Simulation summary

Q: What does PBEsol+SOC give for TlAs [Pm-3m]?
A: The atomic volume is 23 A^3/atom.

Q: What does GGA-PBEsol give for strontium hafnium bismuth antimonide (SrHfBi2Sb4) [P4/mmm] (+2% biaxial strain in the (001) plane)?
A: The atomic volume is 27 A^3/atom.

Q: What does rev-vdW-DF2 give for RePtSe2Te2 [Pm]?
A: The atomic volume is 23 A^3/atom.

Q: What does GGA-PBEsol give for CuCo2 intermetallic [P-3m1] (remark: without LO-TO splitting)?
A: The highest phonon wavenumber at q = 0 (without LO–TO splitting) is 299 cm-1.

Task: estimate the GGA-PBE result for dysprosium iron germanide (DyFe4Ge2) [P42/mnm].
Answer: formation enthalpy -0.3 eV/atom

Task: estimate the GGA-PBEsol result for ZrVSiGe [Pmm2].
Answer: longest Ge–neighbour distance in the first coordination sphere 3.093 Å

Task: estimate the GFN1-xTB (tight binding) result for GeSi5N8 [Pm] (+1.6% biaxial strain in the (001) plane).
Answer: strain energy per atom 5.869 meV/atom and mean in-plane stress (negative in compression) 4.989 GPa

Q: What does r²SCAN give for CGeSi10 [Cm]?
A: The formation enthalpy is 0.2 eV/atom.

Q: What does PET-MAD-S 1.6 (machine-learned potential) give for LaSnPd2 [P4/mmm]?
A: The atomic volume is 21 A^3/atom.

Q: What does HSEsol give for a two-dimensional (2D) nanosheet of Sb2Se2Te?
A: The CBM depth below vacuum is 4.6 eV.

Task: estimate the r²SCAN result for forsterite (Mg2SiO4) [Pnma] (+0.8% uniaxial strain along [100]).
Answer: longest Si–neighbour distance in the first coordination sphere 1.660 Å and average Poisson strain -0.163 %

Task: estimate the HSE result for lead zirconium titanium oxide (Pb2ZrTiO6) [P4mm].
Answer: computed min. direct gap 3.421 eV

Q: What does r²SCAN give for LuAu3Al7 intermetallic [R-3c]?
A: The atomic volume is 18 A^3/atom.
In experiments on it, the volume is 17.52 Å³/atom (diffraction).

Task: estimate the GGA-PBEsol result for Nb6CP5 [P2/m] (at 9 GPa).
Answer: longest C–neighbour distance in the first coordination sphere 2.214 Å and relative change in volume ΔV/V_0 -4.264 %

Q: What does PBE+U give for barium vanadium rhodium oxide (Ba3VRh2O9) [P63/mmc]?
A: The atomic volume is 13 A^3/atom.

Task: estimate the GGA-PBEsol result for Co2PtPd2Ni3 intermetallic [Pmm2] (+1.5% shear strain between [001] and [100]).
Answer: D(E) averaged from about 0.2 eV below to about 0.2 eV above E_F 1.441 states/eV per atom, spin polarization around the Fermi energy -73.72 %, maximum local spin moment 1.870 Bohr magnetons, strain energy per atom 1.096 meV/atom and shearing stress 1.922 GPa

Q: What does GGA-PBEsol give for cesium rubidium chloride (CsRbCl2) [P-3m1] (+2% biaxial strain in the (0001) plane) (remark: without LO-TO splitting)?
A: The highest phonon wavenumber at q = 0 (without LO–TO splitting) is 138 cm-1.

Q: What does vdW-DF2 give for PtCu3 intermetallic [Pm-3m]?
A: The D(E) averaged from about 0.2 eV below to about 0.2 eV above E_F is 0.371 states/eV per atom, the average band velocity magnitude at E_F is 6.997 10⁵ m/s, the Voigt–Reuss–Hill shear modulus is 37.03 GPa, the polycrystalline Young's modulus (Hill) is 100.6 GPa, the C11 is 146.2 GPa and the C12 is 104.5 GPa.

Q: What does PBE0@PBE give for monoclinic WO3 [P21/c]?
A: The computed min. direct gap is 3.841 eV.
Measurements on WO3 (P21/c) find a smallest direct gap of 3.5 eV (direct optical gap, photoelectrochemical).

Q: What does r²SCAN+rVV10 give for Hf2ZrS4Se2 [P3m1] (+1% biaxial strain in the (0001) plane, other dimensions held)?
A: The directional harmonic mean hole mass ⟨1/m_h*⟩⁻¹ is 0.344 m_0.

Q: What does rVV10 give for Hg2SSe [Amm2]?
A: The D(E) averaged from about 0.2 eV below to about 0.2 eV above E_F is 0.396 states/eV per atom and the average band velocity magnitude at E_F is 5.465 10⁵ m/s.

Task: estimate the r²SCAN result for Ti3NbIrCu5 intermetallic [Amm2] (at 8 GPa).
Answer: cell length a 4.376 Å, lattice parameter b 4.367 Å, lattice constant c 14.03 Å, mass per unit volume 9.247 g/cm³, average nearest-neighbour interatomic distance 2.552 Å and ⟨d_NN⟩ (Nb site, 14-fold coordination) 2.803 Å

Q: What does PBE+D3(BJ) give for Al4Te2SeS [P3m1] (at 0.5 GPa)?
A: The frequency of the lowest Γ-point optical mode (negative values denote imaginary frequencies) is 26.11 cm-1.

Q: What does GGA-PBE give for a sheet of Mn2VSbTe5 (+1% biaxial strain in its plane) (remark: doubtful)?
A: The vacuum work function is 4.9 eV.